First-principles data

Q: What does revPBE give for NiTiCl6 (R3, No. 146) ((0001) plane strained biaxially by +3%)?
A: The largest local magnetic moment (spin contribution) is 1.437 μ_B.

Q: What does PET-OMat-S (machine-learned potential) give for Mg2ZnO3 (P-3m1, No. 164) (-1.5% uniaxial strain parallel to [0001])?
A: The V/N is 9.7 Å³ per atom.

Task: estimate the DFT (PBE) result for ReTe2 (Pa-3, No. 205) ((110) plane strained biaxially by -0.8%).
Answer: electronic DOS in a window of about ±0.4 eV centered on the Fermi energy 0.930 states/eV per atom, degree of spin polarisation around E_F -31.08 %, largest local magnetic moment (spin contribution) 0.492 μ_B, strain energy E_s 2.095 meV/atom and average in-plane stress (σ_xx + σ_yy)/2 (tensile > 0) -1.746 GPa

Task: estimate the SevenNet-l3i5 (machine-learned potential) result for SrHfCu10 (P6/mmm, No. 191).
Answer: c44 35.63 GPa, ν_VRH 0.351, polycrystalline longitudinal elastic wave velocity v_l 4.330 km s⁻¹, S-wave velocity of the polycrystalline material 2.073 km s⁻¹ and Debye temperature from elastic constants 282.5 K

Q: What does SCAN give for PdNiGe2 (Pmn2_1, No. 31)?
A: The electronic DOS in a window of about ±0.2 eV centered on the Fermi energy is 0.290 states/eV per atom.

Q: What does DFT (PBEsol) give for MnNbC2 (Amm2, No. 38)?
A: The electronic DOS in a window of about ±0.2 eV centered on the Fermi energy is 0.530 states/eV per atom, the average band velocity magnitude at E_F is 3.564 10⁵ m/s, the degree of spin polarisation around E_F is -33.60 % and the largest local magnetic moment (spin contribution) is 0.896 μ_B.

Q: What does DFT (LDA) give for δ′-Ti2N (I4_1/amd, No. 141) ((100) plane strained biaxially by -1%)?
A: The electronic DOS in a window of about ±0.2 eV centered on the Fermi energy is 0.439 states/eV per atom.

Q: What does DFT (LDA) give for WP2 (C2/m, No. 12) (+2.4% uniaxial strain parallel to [001])?
A: The V/N is 14.4 Å³ per atom.
In the lab, unstrained WP2 (C2/m) shows a volume of 14.60 Å³/atom (diffraction).

Task: estimate the DFT (PBE) result for NiCr2O4 (Fd-3m).
Answer: electronic DOS in a window of about ±0.4 eV centered on the Fermi energy 0.480 states/eV per atom, degree of spin polarisation around E_F 98.64 % and largest local magnetic moment (spin contribution) 2.654 μ_B
Measurements on NiCr2O4 (Fddd) find an ordered moment of 1.83 μB (for Ni, 2 K, neutron powder diffraction).

Q: What does PET-OMAD-S (machine-learned potential) give for Li2AuAgCd4 (R3m)?
A: The Voigt–Reuss–Hill shear modulus is 16.18 GPa, the VRH Young's modulus is 44.72 GPa, the c11 is 114.7 GPa, the c12 is 47.38 GPa, the c13 is 28.56 GPa and the c33 is 129.1 GPa.

Task: estimate the DFT (PBEsol) result for RuIrSi4 (P4/mmm, No. 123).
Answer: electronic DOS in a window of about ±0.2 eV centered on the Fermi energy 0.594 states/eV per atom

Task: estimate the DFT (PBEsol) result for ordered W0.5Mo0.5O3 (P4cc, No. 103) (remark: doubtful).
Answer: mean high-frequency relative permittivity 8.553 and n_∞ (orientational average) 2.925

Task: estimate the MACE-MPA-0 (machine-learned potential) result for LaYSe3 (P3m1, No. 156).
Answer: c44 30.23 GPa, ν_VRH 0.390, polycrystalline longitudinal elastic wave velocity v_l 3.619 km s⁻¹, S-wave velocity of the polycrystalline material 1.539 km s⁻¹ and Debye temperature from elastic constants 168.7 K

Task: estimate the PET-OMat-S (machine-learned potential) result for MgZnO2 (R-3m) (-0.75% biaxial strain in the (0001) plane).
Answer: strain energy E_s 1.182 meV/atom and average in-plane stress (σ_xx + σ_yy)/2 (tensile > 0) -2.569 GPa

Task: estimate the rev-vdW-DF2 result for MoSeTe (P-6m2, No. 187) ((0001) plane strained biaxially by +0.75%).
Answer: strain energy E_s 1.332 meV/atom and average in-plane stress (σ_xx + σ_yy)/2 (tensile > 0) 1.303 GPa

Task: estimate the SevenNet-l3i5 (machine-learned potential) result for V2GaO4 (Fd-3m, No. 227) (remark: without LO-TO splitting).
Answer: ω_max(Γ) 604 cm^-1

Task: estimate the LAK result for CuBiNCl (R3m).
Answer: calculated bandgap energy 0.51 eV

Q: What does DFT (LDA) give for Ba2Hf2Bi3Br3 (P-6m2, No. 187)?
A: The electronic DOS in a window of about ±0.2 eV centered on the Fermi energy is 0.396 states/eV per atom.

Q: What does MACE-MPA-0+D3(BJ) (machine-learned potential) give for LiBiBr4 (C2/m)?
A: The lowest zone-center optical phonon frequency (negative if imaginary) is 44.73 cm^-1.

Q: What does DFT (PBEsol) give for LaSc2S4I (P4/mmm, No. 123) (-3% [100] uniaxial strain, lateral dimensions fixed)?
A: The mean nearest-neighbor separation is 2.553 Å, the minimum distance from Sc to its nearest neighbors is 2.444 Å and the longest Sc bond length in the first coordination shell is 2.769 Å.

Task: estimate the LAK result for ordered Mg0.5Zn0.5Au3 (P4/mmm, No. 123) (remark: doubtful: it includes the strain energy of another functional's geometry).
Answer: formation energy -0.15 eV atom⁻¹

Q: What does PBE+U give for Gd2Sm7Co6 (R-3, No. 148)?
A: The formation energy is -0.10 eV atom⁻¹.

Task: estimate the DFT (PBEsol) result for Si (Pm-3m, No. 221).
Answer: electronic DOS in a window of about ±0.2 eV centered on the Fermi energy 0.425 states/eV per atom, average band velocity magnitude at E_F 13.39 10⁵ m/s, Voigt–Reuss–Hill shear modulus 25.82 GPa, VRH Young's modulus 71.75 GPa, c11 209.3 GPa and c12 57.33 GPa
In the lab, Si (diamond, Fd-3m) shows a shear modulus of 67 GPa (298 K, in the (111) plane). In the lab, Si (phase not stated) shows a Young's modulus of 160 GPa (polycrystal, microscale structure).

Task: estimate the SevenNet-l3i5 (machine-learned potential) result for ZrNbN2 (P-6m2, No. 187) ((0001) in-plane biaxial strain of +3%, no out-of-plane cell relaxation).
Answer: strain energy E_s 38.22 meV/atom and average in-plane stress (σ_xx + σ_yy)/2 (tensile > 0) 16.69 GPa